Simulation summary

tetragonal Cu1 La1 Pd1 Sn2 (100) surface [P4/nmm, #129], slab thickness = 9.0 Å by DFT (r2SCAN) => density of states within about 0.2 eV of the Fermi level 0.608 states/eV per atom
CaAgSb [Pnma] by DFT-PBEsol => lattice constant a 7.582 Å, lattice constant b 4.553 Å, lattice constant c 8.331 Å, density 6.229 g/cm³, mean distance to the nearest neighbour 2.930 Å, shortest distance between two atoms 2.820 Å [experiment: a = 7.708, b = 4.59, c = 8.393 Å (diffraction, on the paper's own axes)]
Cu3Zn [Pm-3m], (111) surface, 6.3 Å film by DFT (LDA) (remark: doubtful: the k-mesh, or the interpolation on it, may be too coarse) => density of states within about 0.2 eV of the Fermi level 0.385 states/eV per atom
orthorhombic Sb1 Sc4 Te3 [Cmmm, #65], Sc_i[0], 32-atom cell, μ_i = μ_i(pure element) by DFT (r2SCAN) => formation energy 3.10 eV
Fe2PtPd [P4/mmm] by EAM (force field) => bulk modulus 191 GPa
tetragonal Ga1 Hf1 Ti1 Zn1 (100) surface [I-4m2, #119], slab thickness = 8.2 Å by TM => density of states within about 0.2 eV of the Fermi level 1.074 states/eV per atom
Sr2CoTcO6 [I4/m], (100) surface, 8.2 Å film by DFT (r2SCAN) (remark: not the ground state) => electron affinity 4.37 eV
Cu2Al2SSe3 [C2] by SevenNet-l3i5 (machine-learned potential) => formation energy -0.68 eV per atom
A15 Nb3Pt, Zn_Nb, 1 out of 24 by r²SCAN+SOC (remark: doubtful: it includes the strain energy of another functional's geometry) => substitution energy 0.31 eV
zircon-type scandium orthovanadate [I4_1/amd, #141], Hf_V, 1 out of 8 by DFT-PBEsol => net spin moment of the cell 0.936 μB, largest spin moment on one atom 0.094 μB
rhombohedral In1 O3 Sb1 [R-3, #148], sheet, 2-layer slab by MS0 (remark: doubtful) => mean electron effective mass 1.33 electron masses
tetragonal As2 La1 U1 (110) surface [P4/mmm, #123], slab thickness = 5.9 Å by hybrid DFT (HSE06) => density of states within about 0.2 eV of the Fermi level 0.140 states/eV per atom, spin polarisation near the Fermi level 77.58 %, largest spin moment on one atom 2.522 μB
orthorhombic yttrium indate (001) surface [Pnma, #62], slab thickness = 10.9 Å by HISS => theoretical band gap 4.10 eV [experiment: bulk YInO3 (P63cm): band gap 3.8 eV (powder, diffuse reflectance edge)]
PdAu3Al [C2/m] by EAM (force field) => lowest optical phonon at the zone centre (negative if imaginary) 35.63 cm⁻¹
orthorhombic Cu3 Ni13 [Amm2, #38], Co_Ni (site 2 of 7), 1 out of 26 by DFT (r2SCAN) => substitution energy 0.03 eV
tetragonal Mn5 Te4 [I4/m, #87] by MACE-MPA-0 (machine-learned potential) => elastic constant C44 30.37 GPa, highest zone-centre vibration of the computed cell 202.1 cm⁻¹, Poisson's ratio (Hill average) 0.210
tetragonal Ag3 Ca4 Mg1 [P4/mmm, #123], Li_Ag (site 2 of 3), 1 out of 12 by vdW-DF2 => density of states within about 0.4 eV of the Fermi level 0.766 states/eV per atom
In8AlGaP4Sb6 [C2] by DFT (r2SCAN) => density 5.189 g/cm³, mean distance to the nearest neighbour 2.660 Å, lattice constant a 6.212 Å, lattice constant b 31.01 Å, lattice constant c 6.213 Å, β of the conventional cell 90.28 °
RuAsSe [P21], Bi substituting for As (site 1 of 2), 1 in 12 by DFT-PBEsol => substitution energy 1.43 eV
BaHfAs2O8 [P-3], Bi substituting for As, 25% Bi by HSE12 => theoretical widest gap near the Fermi level 4.194 eV, theoretical gap between filled and empty levels 4.194 eV
Mg2AgAuO4 [Cmmm] by DFT (r2SCAN) => density 7.335 g/cm³, mean distance to the nearest neighbour 2.039 Å, lattice constant a 5.613 Å, lattice constant b 11.23 Å, lattice constant c 2.997 Å, mean distance from Ag to its 2 nearest neighbours 2.018 Å
tetragonal Ag1 Au3 In8 [P422, #89] by PET-OMat-S (machine-learned potential) => formation energy -0.14 eV per atom
orthorhombic Ge2 Hf1 Ni1 [Pmn2_1, #31] by DFT (LDA) (remark: doubtful: it includes the strain energy of another functional's geometry) => formation energy -0.43 eV per atom
monoclinic Cs1 Se2 Te1 Tl1 (010) surface [C2/m, #12], slab thickness = 5.4 Å by DFT (r2SCAN) => ionization potential 4.06 eV